## KTaO<sub>3</sub> [#221], +0.8% biaxial strain in the (001) plane
MACE-MPA-0 (machine-learned potential) results
volume per atom: 13.3 Å^3/atom
experiment: unstrained KTaO3 (Pm-3m): volume 12.69 Å³/atom (298 K, diffraction)

## ordered Ge<sub>0.25</sub>Si<sub>0.75</sub>O<sub>2</sub> [#42]
PET-MAD-S 1.6 (machine-learned potential) results
volume per atom: 18.3 Å^3/atom

## HfNb<sub>5</sub>N<sub>6</sub> [#12], -2.4% uniaxial strain along [100]
r2SCAN meta-GGA results
volume per atom: 10.8 Å^3/atom

## Pt [Fm-3m]
DFT (PBEsol) results
volume per atom: 15.1 Å^3/atom
experiment: volume 15.08 Å³/atom (diffraction)

## WTi<sub>3</sub>Si<sub>4</sub> [#25]
DFT (PBE) results
volume per atom: 14.9 Å^3/atom

## KLaHfBiO6 [F-43m]
MACE-MPA-0 (machine-learned potential) results
volume per atom: 15.2 Å^3/atom

## InBN<sub>2</sub> [#156], at 6 GPa
DFT (PBE) results
volume per atom: 10.3 Å^3/atom

## AgAl [Pmmn]
MACE-MPA-0 (machine-learned potential) results
volume per atom: 16.8 Å^3/atom
experiment: AgAl (R-3m): volume 17.18 Å³/atom (diffraction)

## YSc<sub>6</sub>InN<sub>8</sub> [#12], +2.4% uniaxial strain along [001]
SevenNet-0 (machine-learned potential) results
volume per atom: 12.2 Å^3/atom

## Ge<sub>3</sub>C [#156], -1.2% biaxial strain in the (10-10) plane
DFT (PBEsol) results
volume per atom: 16.7 Å^3/atom

## Sr<sub>2</sub>ZrPbO<sub>6</sub> [#123]
DFT (PBE) results
volume per atom: 15.1 Å^3/atom

## Nb3Sb [Pm-3n]
DFT (PBEsol) results
volume per atom: 18.0 Å^3/atom
experiment: volume 18.19 Å³/atom (diffraction)

## WMoGeSi<sub>3</sub> [#99], +2% biaxial strain in the (001) plane
r2SCAN meta-GGA results
volume per atom: 14.3 Å^3/atom

## Li<sub>3</sub>Ag<sub>3</sub>Sn<sub>2</sub> [#25], +2% biaxial strain in the (001) plane
DFT (PBE) results
volume per atom: 18.8 Å^3/atom

## SrAl<sub>2</sub>HfO<sub>6</sub> [#121]
DFT (PBEsol) results
volume per atom: 10.1 Å^3/atom

## Hf<sub>2</sub>V [#164], at 1 GPa
DFT (PBE) results
volume per atom: 19.7 Å^3/atom

## Ti<sub>5</sub>C<sub>2</sub>N<sub>3</sub> [#12], +1% biaxial strain in the (001) plane
r2SCAN meta-GGA results
volume per atom: 9.9 Å^3/atom

## AlBN<sub>2</sub> [#160], -0.5% biaxial strain in the (0001) plane
PET-MAD-S 1.6 (machine-learned potential) results
volume per atom: 8.1 Å^3/atom

## Ge<sub>3</sub>Si<sub>5</sub>C<sub>5</sub>Sn<sub>3</sub> [#160]
PET-OMat-S (machine-learned potential) results
volume per atom: 16.6 Å^3/atom

## cubic perovskite SrSnO<sub>3</sub>
r2SCAN meta-GGA results
volume per atom: 13.4 Å^3/atom
experiment: SrSnO3 (Pnma): volume 13.07 Å³/atom (diffraction)

## LaYAl2O6 [I-42m], -3.6% uniaxial strain along [100]
DFT (PBEsol) results
volume per atom: 10.2 Å^3/atom

## fcc Ga
DFT (PBE) results
volume per atom: 18.9 Å^3/atom
experiment: Ga (Cmcm): volume 18.63 Å³/atom (220 K, diffraction)

## Zr2SeTe3 [Pm]
PBE+D3(BJ) results
volume per atom: 28.3 Å^3/atom

## B<sub>2</sub>S<sub>2</sub>Te [#109], -1.2% uniaxial strain along [110]
DFT (PBE) results
volume per atom: 17.0 Å^3/atom

## ZrP [Fm-3m], at 7.5 GPa
r2SCAN meta-GGA results
volume per atom: 17.6 Å^3/atom
experiment: ZrP (Fm-3m) at ambient pressure: volume 18.30 Å³/atom (diffraction)

## WZ AlAs, +1.5% biaxial strain in the (0001) plane
MACE-MPA-0+D3(BJ) (machine-learned potential) results
volume per atom: 23.4 Å^3/atom
experiment: unstrained AlAs (F-43m): volume 22.67 Å³/atom (diffraction)

## TiTaSi<sub>4</sub> [#12]
DFT (PBEsol) results
volume per atom: 14.3 Å^3/atom

## SnSrTi2O6 [P4/mmm]
MACE-MPA-0 (machine-learned potential) results
volume per atom: 12.3 Å^3/atom

## Cs<sub>2</sub>LiInBr<sub>6</sub> [#123], P4/mmm order with 33% unlike pairs
DFT (PBEsol) results
volume per atom: 33.4 Å^3/atom

## Cr<sub>2</sub>MnSb<sub>3</sub> [#164], +1% biaxial strain in the (0001) plane
SevenNet-l3i5 (machine-learned potential) results
volume per atom: 20.5 Å^3/atom

## PtNi<sub>3</sub>Cu<sub>2</sub>Al<sub>4</sub> [#156], +1% biaxial strain in the (10-10) plane
EAM (force field) results
volume per atom: 14.9 Å^3/atom

## delta′-NbN, -0.5% biaxial strain in the (0001) plane
r2SCAN meta-GGA results
volume per atom: 10.6 Å^3/atom
experiment: unstrained NbN (P63/mmc): volume 10.55 Å³/atom (diffraction)